Computed values

With DFT (r2SCAN), we obtain for defect chalcopyrite In₂ZnSe₄ a calculated minimum direct band gap of 1.475 eV. In experiments on In2ZnSe4 (I-4), the smallest direct gap is 1.82 eV (thiogallate, 300 K, optical).

Calculations on rock-salt SrTe [Fm3̄m] with GW (G0W0@PBE) yield a calculated minimum direct band gap of 3.589 eV. Experiment gives SrTe (Fm-3m) a smallest direct gap of 3.6 eV (optical spectroscopy).

With HSE06@PBE, we obtain for Sn₃CdO₄ [P4mm] a calculated minimum direct band gap of 1.823 eV.

Calculations on Cd₅PbS₃Se₃ [Cm] (applied [100]–[010] shear of +1.5%) with HSE06@PBE yield a calculated minimum direct band gap of 2.078 eV.

With HSE06@PBE, we obtain for AlGaHfMoO8 [Cm] a calculated minimum direct band gap of 3.802 eV.

Calculations on V₆Na₃N₁₁ [P4bm] (under an applied pressure of 4 GPa) with hybrid DFT (HSE06) yield a calculated minimum direct band gap of 2.095 eV.

Calculations on AlSc₅N₆ [C2/m] (ε_biax = +2% in the (001) plane) with hybrid DFT (HSE06) yield a calculated minimum direct band gap of 1.448 eV.

Calculations on AlIn₄P₄As [Imm2] with hybrid DFT (HSE06) yield a calculated minimum direct band gap of 1.335 eV.

Calculations on GaP [R3̄m] with RPBE+D3 yield a calculated minimum direct band gap of 1.228 eV. As measured, GaP (phase not stated) has a smallest direct gap of 2.77 eV (4 K).

Calculations on GeSi3O8 [C2] with rSCAN yield a calculated minimum direct band gap of 5.620 eV.

With HSE06@PBE, we obtain for SnCd₄SiO₈ [I4̄] (under uniaxial strain of -1.5% in the [001] direction) a calculated minimum direct band gap of 2.470 eV.

Calculations on TiSn3S3Se5 [P3m1] with rev-vdW-DF2 yield a calculated minimum direct band gap of 0.353 eV.